Cd2Zn2Se3Te (Cm), (010) surface plane, 6.3 Å film / r2SCAN meta-GGA (remark: doubtful: it includes the strain energy of another functional's geometry) / surface energy σ: 0.29 J m⁻²
TiPt3 (Cmmm), under -0.5% of biaxial strain in the (110) plane / WC / DOS near EF (about ±0.4 eV): 0.565 states/eV per atom
tetragonal Ba-122, (100) surface plane, 7.8 Å film / DFT (PBEsol) / magnetic moment per atom: 0.52 μ_B/atom
HfVO4 (I-4m2) / DFT (PBEsol) / maximum atom-resolved spin moment: 0.807 Bohr magnetons
Cs2InBiBrCl5 (I4mm) / DFT (PBE) (remark: doubtful: the cell and its end members may not have kept one structure) / excess enthalpy over a mechanical mixture of Fm-3m Cs2InBiCl6 and Fm-3m Cs2InBiBr6: -0.310 meV per atom
CaCl2-type CaBr2 (Pnnm), (001) surface, 6.5 Å film / DFT (PBEsol) / E_vac − E_CBM: 2.09 eV
TaW2MoN4 (P3m1), (11-20) surface plane, 7.2 Å film / DFT (PBE) / DOS near EF (about ±0.2 eV): 0.600 states/eV per atom
HfO2 (P42/nmc) / WC / calculated smallest direct gap: 4.540 eV [experiment: HfO2 (phase not stated): smallest direct gap = 5.9 eV]
ordered W0.5Mo0.5Se2 (Pmmn), nanosheet, 1 layer / r²SCAN+rVV10 / E_vac − E_CBM: 3.82 eV
CoCu2 (C2/m) / EAM (force field) / atomic volume: 11.6 Å³/atom
ordered Sn2.25Si0.75O4 (C222), neutral vacancy on the Sn sublattice (site 2 of 3), 28-atom cell / r2SCAN meta-GGA / mean radial displacement of the defect's first coordination shell (positive outward): 0.128 Å / largest host-atom relaxation distance: 0.351 Å
bcc indium, (110) surface plane, 7.9 Å film / DFT-LDA / E_vac − EF: 4.31 eV [experiment: In (I4/mmm): work function = 4.12 eV]
TaNbN (P3m1), neutral vacancy on the N sublattice, 27-atom cell / DFT (PBEsol) / DOS near EF (about ±0.4 eV): 0.484 states/eV per atom
anhydrite-type NaO4Cl / DFT (PBE) (remark: doubtful) / heat of formation: -0.56 eV atom⁻¹ [experiment: formation enthalpy = -383.3 kJ/mol, or -0.6621 eV/atom (298.15 K, evaluated thermochemical table)]
ferrous oxide (FeO) (P4_2/mmc), (101) surface plane, 7.3 Å film / DFT (PBEsol) (remark: not the ground state) / average nearest-neighbour interatomic distance: 1.868 Å / vertical distance between the film's topmost and bottommost nuclei: 6.415 Å / minimum distance between any two atoms: 1.852 Å
Ga2AlN3 (Pm) / DFT (PBEsol) / mean separation ⟨d⟩ between nitrogen and its 4 closest neighbors: 1.931 Å